DFT results

tetragonal MgHf₃Pd₄ [P4/mmm], neutral palladium monovacancy, supercell of 32 atoms | MGGAC | DOS within ~0.4 eV of E_F: 0.819 states/eV per atom
monoclinic V₃Mo₈ [C2/m], titanium substituting for vanadium (site 2 of 2), substituted fraction x = 1/9 | r²SCAN | DOS within ~0.4 eV of E_F: 0.553 states/eV per atom
hexagonal Hf₅Ge₃ [P6₃/mcm], ruthenium substituting for hafnium (15-fold site), substituted fraction x = 1/20 | r²SCAN+SOC | DOS within ~0.4 eV of E_F: 0.516 states/eV per atom
monoclinic Mo₄ReS₉Te [Cm] | DFT-LDA | DOS within ~0.4 eV of E_F: 0.447 states/eV per atom | maximum local spin moment: 0.000 μB
trigonal YAlSi [P31m], neutral interstitial boron atom, supercell of 27 atoms | r²SCAN | DOS within ~0.4 eV of E_F: 0.357 states/eV per atom
tetragonal NbMoCr₂C₂ [P4mm] | r²SCAN | DOS within ~0.4 eV of E_F: 0.618 states/eV per atom | polycrystalline shear modulus in the Voigt-Reuss-Hill approximation: 161.4 GPa | VRH Young's modulus: 406.2 GPa | elastic stiffness constant C11: 463.2 GPa | elastic stiffness constant C12: 202.9 GPa | elastic stiffness constant C13: 169.1 GPa
trigonal SnZrNb₂S₈ [P3m1], copper substituting for tin, substituted fraction x = 1/4 | DFT-LDA | DOS within ~0.4 eV of E_F: 0.443 states/eV per atom
tetragonal MgPdGa [I4mm] | GGA-PBEsol | DOS within ~0.4 eV of E_F: 0.284 states/eV per atom
monoclinic Ca₂CuS₃ [C2/m] | HSE | DOS within ~0.4 eV of E_F: 0.098 states/eV per atom
IrAl5 [I4/mcm] | HSE | DOS within ~0.4 eV of E_F: 0.224 states/eV per atom
monoclinic Pt₃SSe₃Te₂ [Cm], neutral platinum monovacancy (next to 5 Se and 1 Te), supercell of 27 atoms | HISS (remark: doubtful: the average over energy may be far from the value at the Fermi level itself, and can even change the other way) | DOS within ~0.4 eV of E_F: 0.096 states/eV per atom
monoclinic Ba₂MgAgAl₄ [C2/m] | GGA-PBEsol | DOS within ~0.4 eV of E_F: 0.689 states/eV per atom | polycrystalline shear modulus in the Voigt-Reuss-Hill approximation: 22.62 GPa | VRH Young's modulus: 56.98 GPa | mixing energy relative to BaAgAl₂ and BaMgAl₂ in the R-3m structure: 4.186 meV per atom | Hill-averaged Poisson ratio: 0.259 | polycrystalline P-wave velocity: 4.224 km s⁻¹
RuRh4Pt7 [P-3m1], Cu substituting for Pt (site 1 of 4), 3.57% Cu | DFT-LDA | DOS within ~0.4 eV of E_F: 1.499 states/eV per atom
trigonal Ba₃Cu₄P₄ [P-3m1], strontium substituting for barium (site 2 of 2), substituted fraction x = 1/9 | r²SCAN+SOC | DOS within ~0.4 eV of E_F: 0.402 states/eV per atom
tetragonal HfTiNi₂Ge₄ [P4mm] | GAM | DOS within ~0.4 eV of E_F: 0.673 states/eV per atom
Rh2Al5 [P63/mmc], Co substituting for Rh (9-fold site), 1 in 8 | HSE | DOS within ~0.4 eV of E_F: 0.117 states/eV per atom
triclinic Nb₁₀LiGa₇ [P1], intermediate defect pair | r²SCAN+SOC | DOS within ~0.4 eV of E_F: 0.537 states/eV per atom
V4Ni5 [I4/mmm], Co substituting for Ni (next to 8 Ni and 4 V), 1 in 15 | HSE | DOS within ~0.4 eV of E_F: 0.746 states/eV per atom
Sr2CaPd4Sb3 [P-4m2] | optB88-vdW | DOS within ~0.4 eV of E_F: 0.463 states/eV per atom
tetragonal ZrNiGe₂ [P4/nmm] | GGA-PBEsol | DOS within ~0.4 eV of E_F: 0.635 states/eV per atom
tetragonal ZnGeAs₂ [P-4m2], aluminum substituting for germanium, substituted fraction x = 1/8 | GGA-PBEsol | DOS within ~0.4 eV of E_F: 0.217 states/eV per atom
orthorhombic FeB [Pnma] | OFR2 | DOS within ~0.4 eV of E_F: 0.733 states/eV per atom | spin polarisation near the Fermi level: -61.03 % | maximum local spin moment: 1.233 μB; vs expt.: ordered moment 1.1 μB (for Fe, 4 K, magnetisation)
tetragonal MnFeSi₄ [P4/mmm] | r²SCAN | DOS within ~0.4 eV of E_F: 0.369 states/eV per atom | spin polarisation near the Fermi level: -14.47 % | maximum local spin moment: 0.771 μB
YNi4Ga6 [P-6m2] | HSE | DOS within ~0.4 eV of E_F: 0.292 states/eV per atom